Computed values

| compound | space group | theory | remark | volume per atom [Å3/atom] | measured |
|---|---|---|---|---|---|
| NbTa₄Mo | P1̄, triclinic | hybrid DFT (HSE06) | - | 17.6 | - |
| Sr2CuO3 | Immm | DFT (PBEsol) | doubtful: it relaxed to a cell whose proportions differ from the given one's by over 8% | 14.3 | volume = 14.54 Å³/atom (diffraction) |